Computed values

## HoPo (holmium polonide) [I4/mmm], (001)-plane biaxial strain: +3%
PBEsol+SOC results
total magnetic moment per atom: 0.00 μB per atom

## CrGeAl2 [I4/mmm]
MS-B86bl results
total magnetic moment per atom: 0.00 μB per atom

## C10H12Br2CuN4O2 [P-1], at 2 GPa
rVV10 results
total magnetic moment per atom: 0.03 μB per atom

## CoRuAs [F4̄3m]
MS-B86bl results
remark: doubtful
total magnetic moment per atom: 0.00 μB per atom

## YLuTi₂O₆ [P3̄m1]
HSE06 results
remark: doubtful: a missing or small moment may come from starting with too little spin, or none
total magnetic moment per atom: 0.00 μB per atom

## WCo6Al5 [Cmmm], spins alternating (001) planes
r2SCAN results
total magnetic moment per atom: 0.00 μB per atom

## BaSrCaFeO6 [F-43m]
OFR2 results
total magnetic moment per atom: 0.40 μB per atom

## Sc₂TaMn₂ [Cmmm]
r²SCAN+rVV10 results
total magnetic moment per atom: 0.31 μB per atom

## TaCr₃S₈ [R3̄m], ++− spin pattern
PBEsol results
total magnetic moment per atom: 0.17 μB per atom

## V₃Mn₄Si [R3̄m]
PBEsol results
total magnetic moment per atom: 0.12 μB per atom

## HfMnCoRh [F-43m]
LDA results
total magnetic moment per atom: 1.21 μB per atom

## Co₄Sn [R3̄m]
PBEsol+SOC results
total magnetic moment per atom: 1.24 μB per atom

## TiCo2Sn [P4/mmm], -1% biaxial strain in the (001) plane
mBEEF results
total magnetic moment per atom: 0.52 μB per atom
experiment: unstrained TiCo2Sn (L2_1 Heusler, Fm-3m): saturation moment per atom = 0.4925 μB (5 K, SQUID magnetometry)

## ZrV2Se4Te2 [P3m1], spins alternating (10-10) planes
rev-vdW-DF2 results
total magnetic moment per atom: 0.00 μB per atom

## VW₃O₈ [Immm]
PBEsol results
total magnetic moment per atom: 0.06 μB per atom

## PuIn3 [Pm-3m]
r²SCAN+SOC results
remark: not the ground state; doubtful
total magnetic moment per atom: 1.29 μB per atom

## Co₃FeNi₂ [P3m1]
r2SCAN results
total magnetic moment per atom: 1.58 μB per atom

## Mn₄GaC₂As [P6̄m2], under 4.5 GPa
mTASK results
total magnetic moment per atom: 1.36 μB per atom

## Ir₄CoAl₅ [P4/mmm], (001) in-plane biaxial strain of +2.4%, no out-of-plane cell relaxation
MS2 results
total magnetic moment per atom: 0.06 μB per atom

## CoPb₂ [Fddd]
vdW-DF2 results
total magnetic moment per atom: 0.02 μB per atom

## TaVPd10 [C2/m]
r2SCAN results
total magnetic moment per atom: 0.16 μB per atom

## Na₂Fe₂OSe₂ [I4/mmm], +−+− spin arrangement
PBEsol results
total magnetic moment per atom: 0.00 μB per atom

## MnN (manganese mononitride) [I4/mmm], (100)-plane biaxial strain: +1%
mBEEF results
total magnetic moment per atom: 0.00 μB per atom

## Ti3MoRu3Co [P4mm], +3% biaxial strain in the (100) plane, other dimensions held
LDA results
total magnetic moment per atom: 0.16 μB per atom

## LaFeO3 [R-3c], spins up-up-down-down
HSEsol results
total magnetic moment per atom: 0.00 μB per atom
experiment: LaFeO3 (orthorhombic perovskite, Pnma): saturation moment per atom = 0.0088 μB (single crystal, in a saturating field, weak ferromagnetic moment of canted antiferromagnet, bulk)

## PuS (plutonium monosulphide) [P6₃/mmc], starting prototype: wurtzite
PBEsol results
total magnetic moment per atom: 2.93 μB per atom

## MoO₂ (molybdenum(IV) oxide) [Fm3̄m]
BLYP results
total magnetic moment per atom: 0.67 μB per atom

## Fe14AlGa [Cmmm]
PBEsol results
total magnetic moment per atom: 1.84 μB per atom

## Fe₂Mn₃Pt [P3̄m1], (0001)-plane biaxial strain: -2.4%
PBEsol results
total magnetic moment per atom: 1.80 μB per atom

## V3GaC [Pm-3m], on the lattice of Ti3GaC
PBEsol results
total magnetic moment per atom: 0.40 μB per atom

## IrCo₂GeSi₂ [Amm2]
MS-PBEl results
total magnetic moment per atom: 0.21 μB per atom

## ScMn₂ [Fd3̄m], lattice fixed to that of ScOs₂
PBEsol results
total magnetic moment per atom: 0.33 μB per atom